Computed values

As measured, unstrained CoPt3 (Pm-3m) has a volume of 14.06 Å³/atom (diffraction). BEEF-vdW predicts that CoPt3 in Pm-3m (-0.75% uniaxial strain along [110]) has a mean atomic volume of 15 Å³ per atom.
rSCAN predicts that tetragonal Mg5NiIn in P4/mmm, no. 123 has a mean atomic volume of 20 Å³ per atom.
GGA-PBEsol predicts that triclinic Cu2AlBS4 in P1, no. 1 has a mean atomic volume of 16 Å³ per atom.
r²SCAN gives trigonal MgHg5S3Te3 in P3m1, no. 156 a mean atomic volume of 30 Å³ per atom.
HSE06+D3 gives rhombohedral SnSc6Te10 in R-3m, no. 166 a mean atomic volume of 30 Å³ per atom.
GGA-PBEsol gives Zr2NiAu3 in P4mm a mean atomic volume of 17 Å³ per atom.
r²SCAN gives orthorhombic La2OsRhSi4 in Amm2, no. 38 (-2% uniaxial deformation along [100]) a mean atomic volume of 19 Å³ per atom.
r²SCAN predicts that rhombohedral Ba4RhAg3 in R-3m, no. 166 has a mean atomic volume of 32 Å³ per atom.
When C6H10F6N2Si (P2/c) at ambient pressure is measured, the volume is 9.40 Å³/atom (100 K, diffraction). DFT-LDA gives monoclinic C6H10F6N2Si in P2/c, no. 13 (under an applied pressure of 8 GPa) a mean atomic volume of 7 Å³ per atom.
r²SCAN gives tetragonal Pb2Lu2O5 in P4/mmm, no. 123 a mean atomic volume of 16 Å³ per atom.
mBEEF gives rhombohedral YGaB2O6 in R-3, no. 148 a mean atomic volume of 10 Å³ per atom.
r²SCAN gives tetragonal In5N3As2 in I4/mmm, no. 139 (under an applied pressure of 9 GPa) a mean atomic volume of 16 Å³ per atom.
HSE predicts that trigonal NaAlTe2 in P-3m1, no. 164 has a mean atomic volume of 27 Å³ per atom.
GGA-PBEsol gives monoclinic K4InBrCl4 in Cm, no. 8 (biaxially strained by -1.2% in the (001) plane) a mean atomic volume of 31 Å³ per atom.
rev-vdW-DF2 predicts that hexagonal hafnium ditelluride (HfTe2) in P6_3mc, no. 186 has a mean atomic volume of 30 Å³ per atom.
PET-OMAD-S (machine-learned potential) predicts that trigonal ordered Sr0.25Ca0.75Cu in P3m1, no. 156 (-1% uniaxial deformation along [1-100]) has a mean atomic volume of 27 Å³ per atom.